Computed values

Crystal	Space group	System	Theory	Remark	Result	expt.
Ta2O5	Pbam, #55	Zr_{Ta} defect, substituted fraction x = 1/8	PET-OMat-S+D3(BJ) (machine-learned potential)	-	substitution energy 0.58 eV	-
(010) α′-Ga2S3 surface	Cc, #9	13.1 Å thick film	GGA-PBE	-	surface energy γ 0.41 J m⁻²	-
(0001) dhcp Al surface	-	7.1 Å thick film	PBEsol+D3(BJ)	-	N(E) within ~0.2 eV of EF 0.385 states/eV per atom	-
4H-SiC	-	Al_{Si} defect (site 2 of 2), substituted fraction x = 1/16	GGA-PBE	-	theoretical max. energy gap near EF 2.031 eV; theoretical HOMO-LUMO gap 0.000 eV	undoped SiC (4H, P63mc): band gap = 3.23 eV (approximate)
Rh2O3(II)-type In2O3	-	-	r²SCAN	-	theoretical Eg (direct) 1.584 eV	In2O3 (Ia-3): band gap = 2.7 eV
2H-WS2	P63/mmc	sheet, 1 layer	rev-vdW-DF2	-	electron affinity (EA) 4.04 eV	WS2 (R3m): electron affinity = 3.62 eV (film, 1 layer, inverse photoemission with UPS)
(110) zinc-blende GaSb surface	-	8.6 Å thick film	PBE+D3(BJ)	-	E_vac − E_VBM 4.51 eV	ionisation energy = 4.76 eV (single crystal, (110) face, photoelectric threshold)
In2AlP2Sb	I4mm, #107	-	rev-vdW-DF2	doubtful: it includes the strain energy of another functional's geometry	formation energy per atom -0.01 eV per atom	-
Cu3Sn	P6_3/mmc, #194	-	r2SCAN+SOC	doubtful: it includes the strain energy of another functional's geometry	formation energy per atom 0.03 eV per atom	Cu3Sn (ε): formation enthalpy = -31 kJ/mol (298 K)
(110) Li2AuSn surface	F-43m, #216	6.8 Å thick film	PBE+D3	-	E_vac − EF 3.81 eV	-
WMo2	P-3m1	Zr substituting for W, 25% Zr	GGA-PBEsol	-	N(E) within ~0.4 eV of EF 0.534 states/eV per atom	-
Al3NO3	R-3m, #166	neutral V_{Al} defect (next to 1 N and 3 O), 28-atom supercell, elemental reference states	SevenNet-0+D3(BJ) (machine-learned potential)	-	defect formation enthalpy ΔHf 9.82 eV	-
(001) rock-salt PbTe surface	Fm-3m, #225	12.9 Å thick film	SCAN	doubtful: it includes the strain energy of another functional's geometry	surface energy γ 0.20 J m⁻²	-
Janus SnSSe	P3m1	sheet, 1 layer	rev-vdW-DF2	-	theoretical band gap 0.86 eV	SnSSe (alloy, P-3m1): band gap = 1.59 eV (nanostructure, diffuse reflectance)
(11-20) Si3C surface	R3m, #160	3.4 Å thick film	GGA-PBE	-	electron affinity (EA) 4.22 eV	-
O1-NiO2	-	isolated sheet, number of layers: 1	revPBE	-	E_vac − E_VBM 7.97 eV	-
GaAlNAs	R3m, #160	-	PET-OMat-S (machine-learned potential)	-	formation energy per atom -0.34 eV per atom	-
(010) InGa5As6 surface	Cm, #8	12.4 Å thick film	DFT-LDA	doubtful: it includes the strain energy of another functional's geometry	surface energy γ 0.76 J m⁻²	-
Cd3SeTe2	Imm2	-	HSE06@PBE	-	theoretical band gap 1.21 eV	-
HfMoN2O2	C2/m, #12	-	PET-OMAD-S (machine-learned potential)	without LO-TO splitting	highest optical phonon frequency at Γ 929 cm⁻¹	-
Sr2TiNbO6	I4/m, #87	-	SevenNet-l3i5 (machine-learned potential)	-	formation energy per atom -2.96 eV per atom	-
Bi4Sb2Se3Te6	Cm, #8	isolated sheet, 2L	PBE+D3(BJ)	doubtful	E_vac − E_VBM 4.88 eV	-
ordered Ga0.5Al0.5Te	P3m1, #156	isolated sheet, number of layers: 1	MS2	doubtful	electron affinity (EA) 3.28 eV	-
SnSi2Ge3	P3m1, #156	Bi_{Sn} defect, substituted fraction x = 1/4	GGA-PBE	-	N(E) within ~0.4 eV of EF 0.162 states/eV per atom	-
Sc3In2GaN6	C2/m, #12	-	GGA-PBE	doubtful	average electron effective mass 0.65 m₀	-
InGaZnO4	R3m	Cd substituting for Ga, 1 in 4	DFT-LDA	doubtful: the moment doesn't fit the electron count, so bands are partly filled on this k-mesh	total spin magnetic moment of the cell 0.786 μB; largest atomic spin magnetic moment 0.164 μB	-
(001) Ni3Sn2Bi2 surface	C2/m, #12	10.4 Å thick film	GGA-PBEsol	-	E_vac − EF 4.24 eV	-
MgV2O6	C2/m	N substituting for O (3-fold site), 5.56% N	GGA-PBEsol	-	total spin magnetic moment of the cell 1 μB; largest atomic spin magnetic moment 0.522 μB	-
YThP4	Pmn21	-	PET-OMat-S (machine-learned potential)	-	frequency of the highest optical mode at Γ in the computed cell 316.7 cm⁻¹	-
In3GaPSb3	Amm2, #38	-	GGA-PBEsol	-	ρ_calc 5.471 g/cm³; average nearest-neighbour interatomic distance 2.654 Å; a-axis length 4.411 Å; lattice parameter b 8.894 Å; unit cell dimension c 12.54 Å; average nearest-neighbor distance around Ga (CN = 4) 2.631 Å	-
GeO2	-	(001) film, about 9 Å thick, with Te for the outermost O	GGA-PBE	-	average nearest-neighbour interatomic distance 1.930 Å; separation of the outermost nuclei along the surface normal 10.02 Å; dNN between a substituted site and the rest of the film 2.859 Å	-
Cd2SnO4	-	slab model of the (010) surface, approx. thickness 10 Å, Zn instead of the outermost Cd	GGA-PBEsol	doubtful	separation of the outermost nuclei along the surface normal 8.036 Å	-